DFT results

InS, isolated sheet, on the lattice of InSe / PET-OMat-S (machine-learned potential) (remark: without LO-TO splitting) / highest optical phonon frequency at Γ: 245 cm⁻¹
antifluorite Mg<sub>2</sub>Pb, +2% uniaxial strain along [110], other dimensions held / EAM (force field) (remark: without LO-TO splitting) / highest optical phonon frequency at Γ: 152 cm⁻¹
PtInTl [F-43m, cubic] / DFT-LDA (remark: without LO-TO splitting) / highest optical phonon frequency at Γ: 134 cm⁻¹
Hf<sub>2</sub>TaTiO<sub>8</sub> [Pmm2, orthorhombic] / SevenNet-l3i5 (machine-learned potential) (remark: without LO-TO splitting) / highest optical phonon frequency at Γ: 692 cm⁻¹
ordered Ga<sub>0.25</sub>Al<sub>0.75</sub>N [P-4m2, tetragonal], -3.6% biaxial strain in the (110) plane, other dimensions held / CHGNet 0.3.0 (machine-learned potential) (remark: without LO-TO splitting) / highest optical phonon frequency at Γ: 786 cm⁻¹
Bi<sub>2</sub>S<sub>3</sub> [R-3m, rhombohedral], +1.5% biaxial strain in the (0001) plane / PET-MAD-S 1.6+D3(BJ) (machine-learned potential) (remark: without LO-TO splitting) / highest optical phonon frequency at Γ: 266 cm⁻¹
hcp Li [P63/mmc] / SevenNet-l3i5 (machine-learned potential) (remark: without LO-TO splitting) / highest optical phonon frequency at Γ: 269 cm⁻¹
YCoGa<sub>5</sub> [P4/mmm, tetragonal] / r2SCAN meta-GGA (remark: without LO-TO splitting) / highest optical phonon frequency at Γ: 258 cm⁻¹
HfNbN2 [P-6m2] / PET-OMat-S (machine-learned potential) (remark: without LO-TO splitting) / highest optical phonon frequency at Γ: 579 cm⁻¹
rock-salt GaN [Fm-3m, cubic] / DFT (PBEsol) (remark: doubtful; without LO-TO splitting) / highest optical phonon frequency at Γ: 250 cm⁻¹ [experimental value: GaN (F-43m): highest zone-centre phonon = 552 cm⁻¹]
ordered Ta<sub>0.5</sub>Nb<sub>0.5</sub>C [R-3m, rhombohedral], +3% biaxial strain in the (0001) plane / DFT (PBE) (remark: without LO-TO splitting) / highest optical phonon frequency at Γ: 642 cm⁻¹
B1 NaH, -0.5% biaxial strain in the (001) plane / DFT (PBEsol) (remark: without LO-TO splitting) / highest optical phonon frequency at Γ: 537 cm⁻¹ [experimental value: unstrained NaH (Fm-3m): highest zone-centre phonon = 500.3 cm⁻¹ (powder, zone-centre TO phonon)]
MgCdZnO<sub>3</sub> [P3m1, trigonal] / revPBE (remark: without LO-TO splitting) / highest optical phonon frequency at Γ: 566 cm⁻¹
Cd5Zn3Se8 [Cm] / MACE-MPA-0+D3(BJ) (machine-learned potential) (remark: without LO-TO splitting) / highest optical phonon frequency at Γ: 222 cm⁻¹
rutile GeO<sub>2</sub> / DFT (PBE) (remark: without LO-TO splitting) / highest optical phonon frequency at Γ: 786 cm⁻¹ [experimental value: highest zone-centre phonon = 870 cm⁻¹ (rutile, B2g Raman)]
NaCl-type ScAs, +2% biaxial strain in the (001) plane / PET-OMat-S (machine-learned potential) (remark: without LO-TO splitting) / highest optical phonon frequency at Γ: 229 cm⁻¹
In<sub>2</sub>NP [Pmc2<sub>1</sub>, orthorhombic], -1% uniaxial strain along [100] / DFT (PBEsol) (remark: without LO-TO splitting) / highest optical phonon frequency at Γ: 513 cm⁻¹
Sn<sub>4</sub>GeSiO<sub>8</sub> [P3m1, trigonal] / SevenNet-0 (machine-learned potential) (remark: without LO-TO splitting) / highest optical phonon frequency at Γ: 816 cm⁻¹
MgZnAsF [P3m1, trigonal], at 4 GPa / SevenNet-0 (machine-learned potential) (remark: without LO-TO splitting) / highest optical phonon frequency at Γ: 297 cm⁻¹
Mg2LaTaO6 [C2/m] / SevenNet-l3i5+D3(BJ) (machine-learned potential) (remark: without LO-TO splitting) / highest optical phonon frequency at Γ: 789 cm⁻¹
Ba<sub>2</sub>PCl [R-3m, rhombohedral], +1.5% uniaxial strain along [1-100] / DFT (PBE) (remark: without LO-TO splitting) / highest optical phonon frequency at Γ: 220 cm⁻¹
AgPbAs [P4<sub>2</sub>/mmc, tetragonal] / SevenNet-0 (machine-learned potential) (remark: without LO-TO splitting) / highest optical phonon frequency at Γ: 258 cm⁻¹
beta-NaS [P63/mmc], +1.5% biaxial strain in the (11-20) plane / DFT (PBEsol) (remark: without LO-TO splitting) / highest optical phonon frequency at Γ: 438 cm⁻¹ [experimental value: unstrained NaS (P63/mmc): highest zone-centre phonon = 450 cm⁻¹ (powder, Raman)]
ScIn3N4 [Pm-3m] / MACE-MPA-0+D3(BJ) (machine-learned potential) (remark: without LO-TO splitting) / highest optical phonon frequency at Γ: 449 cm⁻¹
ordered In0.25Ga0.25Al0.5Sb [P3m1], under biaxial strain of -3% in the (0001) plane / DFT (PBEsol) (remark: without LO-TO splitting) / highest optical phonon frequency at Γ: 328 cm⁻¹
Sn3Si5 [R3m] / PET-OMAD-S (machine-learned potential) (remark: without LO-TO splitting) / highest optical phonon frequency at Γ: 457 cm⁻¹
ordered Sn<sub>0.25</sub>Ge<sub>0.75</sub> [P-3m1, trigonal], +4.5% biaxial strain in the (0001) plane, other dimensions held / DFT (PBE) (remark: without LO-TO splitting) / highest optical phonon frequency at Γ: 238 cm⁻¹
ordered InP<sub>0.5</sub>As<sub>0.5</sub> [P-4m2, tetragonal], +6.75% shear strain between [001] and [100] / r2SCAN meta-GGA (remark: without LO-TO splitting) / highest optical phonon frequency at Γ: 306 cm⁻¹
Ga<sub>2</sub>AlP<sub>3</sub> [P3m1, trigonal] / GFN1-xTB (tight binding) (remark: without LO-TO splitting) / highest optical phonon frequency at Γ: 398 cm⁻¹
TiW<sub>2</sub>NbO<sub>8</sub> [Pmmm, orthorhombic] / PET-OMat-S (machine-learned potential) (remark: doubtful: it relaxed to a cell whose proportions differ from the given one's by over 8%; without LO-TO splitting) / highest optical phonon frequency at Γ: 762 cm⁻¹
Ti<sub>7</sub>Cu<sub>3</sub>Al<sub>4</sub> [P4mm, tetragonal] / EAM (force field) (remark: without LO-TO splitting) / highest optical phonon frequency at Γ: 286 cm⁻¹
BaAl<sub>2</sub>ZrO<sub>6</sub> [R32, rhombohedral] / rigid-ion Morse (force field) (remark: without LO-TO splitting) / highest optical phonon frequency at Γ: 866 cm⁻¹